Within rev-vdW-DF2, α-titanous chloride is found to have a net magnetization of 0.25 μB per atom. Within PBEsol+SOC, Co4LiIn3 (P4/mmm) is found to have a net magnetization of 0.19 μB per atom. Within r2SCAN, trigonal Co₂AgCu₂In (P3m1) is found to have a net magnetization of 0.49 μB per atom. Within rev-vdW-DF2+U+SOC, monoclinic CaCr₂S₄ (P2/m) (++− spin pattern) is found to have a net magnetization of 0.29 μB per atom. HfFe2Al (Fm-3m) (+2% uniaxial strain along [110], other dimensions held) was studied in HSE06, where its net magnetization equals 0.25 μB per atom. orthorhombic Mn₃CuAl₄ (Pmmm) was studied in MS-B86bl, where its net magnetization equals 0.83 μB per atom. Within r2SCAN, orthorhombic Mn₂IrCo₂PtAl₂ (Imma) is found to have a net magnetization of 1.17 μB per atom. triclinic Zr₃VTa₆Si₈ (P1) was studied in r2SCAN, where its net magnetization equals 0.10 μB per atom. tetragonal TiTaNiGa₅ (P4/mmm) was studied in WC, where its net magnetization equals 0.10 μB per atom. Experiment gives MnRhCoSn (F-43m) a saturation moment per atom of 1.208 μB (5 K, SQUID magnetometry). quaternary Heusler MnRhCoSn (F4̄3m) was studied in PBEsol+SOC, where its net magnetization equals 1.25 μB per atom. Li2MnCl4 (I-4) (spins up-up-down) was studied in PBEsol, where its net magnetization equals 0.24 μB per atom. Within rMS-RPBEl, tetragonal MnSnGe (I4mm) (two-up, two-down spin sequence) is found to have a net magnetization of 0.00 μB per atom. Within HSE06, orthorhombic FeCo₆Pd (Pmm2) is found to have a net magnetization of 1.89 μB per atom. Cs2KTiF6 (Fm-3m) was studied in MS-PBEl, where its net magnetization equals 0.10 μB per atom. hexagonal ZrCo₇ (P6̄m2) was studied in BLYP, where its net magnetization equals 1.02 μB per atom. monoclinic CoPt₂Ni₈ (C2/m) was studied in LDA, where its net magnetization equals 0.64 μB per atom. Within LDA (VWN), cubic ferric fluoride (Pm3̄m) (two-up, two-down spin sequence) is found to have a net magnetization of 0.00 μB per atom. tetragonal YbFeIn₅ (P4/mmm) was studied in v2-sregTM (remark: not the ground state; 4f moments left out), where its net magnetization equals 0.27 μB per atom. rhombohedral MnCu₂TeO₆ (R3) (ε_biax = +1.5% in the (0001) plane, all other strains zero) was studied in PBEsol (remark: doubtful), where its net magnetization equals 0.11 μB per atom. Ba3SrRh2O9 (P-3m1) (at 6 GPa) was studied in PBEsol, where its net magnetization equals 0.27 μB per atom. double perovskite La₂FeCoO₆ (R3̄) was studied in LDA+U, where its net magnetization equals 0.50 μB per atom. AgCoI4 (C2) was studied in HSE06, where its net magnetization equals 0.00 μB per atom. β-manganese(II) pyrovanadate (biaxially strained by -0.8% in the (001) plane) was studied in r²SCAN+rVV10, where its net magnetization equals 0.91 μB per atom. trigonal Ni₂Pt (P3̄m1) was studied in PBEsol, where its net magnetization equals 0.52 μB per atom. Within MS-PBEl, cubic VMnFeZn (F4̄3m) (remark: doubtful) is found to have a net magnetization of 0.49 μB per atom. hexagonal Mo₃VS₈ (P6̄m2) (ε_biax = +1.5% in the (0001) plane, all other strains zero) was studied in PBEsol, where its net magnetization equals 0.06 μB per atom. Within HSE06, VGaO3 (R3c) (on the lattice of AlGaO3) is found to have a net magnetization of 0.40 μB per atom. When unstrained Mn3Ge (D0_22, I4/mmm) is measured, the saturation moment per atom is 0.23 μB (298 K, composition Mn3.4Ge). cubic Mn₃Ge (Pm3̄n) (same cell size and shape as Mo₃Ge) was studied in HSE06, where its net magnetization equals 2.92 μB per atom. monoclinic CrAsSe₄ (C2/m) (parallel spin alignment) was studied in HSE06, where its net magnetization equals 0.35 μB per atom. Within HSE06, NbMnPtAl (F-43m) is found to have a net magnetization of 0.77 μB per atom. Within HSE06, trigonal Fe₃CoPdMn (P3m1) is found to have a net magnetization of 2.44 μB per atom. cubic NaAu₃MnTe₄ (P4̄3m) (same cell size and shape as NaAu₃TiTe₄) was studied in r²SCAN+SOC, where its net magnetization equals 0.38 μB per atom.